Simulation summary

| formula | space group | system | method | remark | result | measured |
|---|---|---|---|---|---|---|
| CaAuCd$_{3}$ intermetallic | #107 | - | PET-OMat-S (machine-learned potential) | without LO-TO splitting | top zone-centre optical mode 144 cm^-1 | - |
| Kr | #194 | +1% uniaxial strain along [1-100] | TASK | doubtful | harmonic average of the effective mass of holes over crystal directions 4.009 m_e | - |
| HfSiO$_{4}$ | #65 | -1.2% biaxial strain in the (010) plane | r2SCAN | - | atomic volume 9.9 Å3/atom | unstrained HfSiO4 (I41/amd): volume = 10.73 Å³/atom (diffraction) |
| Lu2TiNbO7 | Cmcm | - | r2SCAN | - | density ρ 7.527 g/cc; mean nearest-neighbour distance 2.063 Å; lattice constant a 10.29 Å; unit cell dimension b 7.172 Å; unit-cell edge length c 7.203 Å; average of the 8 shortest interatomic distances from the Ti site 2.405 Å | - |
| In2CuMnS4 | Pmm2 | - | HSE06 | - | maximum local spin moment 4.323 Bohr magnetons | - |
| GdPtPO | #129 | - | r2SCAN | - | density of states within about 0.2 eV of the Fermi energy 0.332 states/eV per atom; spin polarization near the Fermi level -7.89 %; maximum local spin moment 6.747 Bohr magnetons | - |
| MoCu$_{2}$ intermetallic | #139 | - | PBEsol | - | E$_{f}$ 0.17 eV atom⁻¹ | - |
| Ti$_{2}$N$_{2}$Se | #194 | on the lattice of Hf2N2Se | PBEsol | - | calculated VBM–CBM gap 0.00 eV | - |
| Sc$_{3}$ZrNi$_{2}$ intermetallic | #123 | - | PBEsol | - | density of states within about 0.2 eV of the Fermi energy 1.051 states/eV per atom; VRH shear modulus G 35.74 GPa; Young's modulus E in the Hill approximation 95.42 GPa; elastic stiffness constant C$_{11}$ 152.7 GPa; elastic stiffness constant C$_{12}$ 63.48 GPa; elastic stiffness constant C$_{13}$ 83.72 GPa | - |
| zinc antimonide Zn$_{3}$Sb$_{2}$ | #12 | - | LDA | - | density of states within about 0.2 eV of the Fermi energy 0.033 states/eV per atom | - |
| thallium platinum fluoride TlPtF$_{3}$ | #221 | - | r2SCAN+rVV10 | - | atomic volume 16.0 Å3/atom | - |
| Pb$_{4}$ZnS$_{4}$Se | #160 | - | MACE-MPA-0 (machine-learned potential) | - | softest optical mode frequency at q = 0 (negative if unstable) -41.11 cm^-1 | - |